With PET-OMAD-S (machine-learned potential), we obtain for hexagonal WC in P-6m2 an average volume per atom of 10 Å3/atom. In the lab, WC (P-6m2) shows a volume of 10.38 Å³/atom (diffraction).